DFT results

the study of adsorption in HSE06 (starting from r2SCAN+rVV10's structures) predicts that the (100) PbSc2Se4 surface (Pnma) has a HSE06 ΔE_ads(O) of 1.50 eV, a HSE06 ΔE_ads(S) of 0.50 eV and a HSE06 adsorption energy difference ΔE_O* − ΔE_S* of 1.00 eV.
DFT-r2SCAN gives the (211) surface of Nb4FeSi (P4/mcc) a meta-GGA (r2SCAN) adsorption energy for *O of -2.953 eV.
DFT-r2SCAN predicts that a neutral sulfur vacancy defect in NbS (P-6m2) has a net moment change per monovacancy (ΔM_vac) of 0.00 Bohr magnetons.
DFT-r2SCAN gives the (001) TaVO5 surface (P4/n) an E_surf of 0.51 J m-2.
In experiments on ReAl6 (Cmcm), the band gap is 0 eV (a metal, no gap). DFT-r2SCAN predicts that ReAl6 (Cmcm) has a calculated energy gap of 0.00 eV.
r2SCAN+rVV10 gives the (100) CaGe2B2O8 surface (P-1) an E_surf of 1.02 J m-2.
r2SCAN+rVV10 gives InGe6Se8 (R-3) an E_f of -0.22 eV per atom.
DFT-HSE06 predicts that Sr5Ge2N6 (C2/c) has a calculated minimum direct energy gap of 2.63 eV and a calculated band-gap energy (incl. SOC) of 2.51 eV.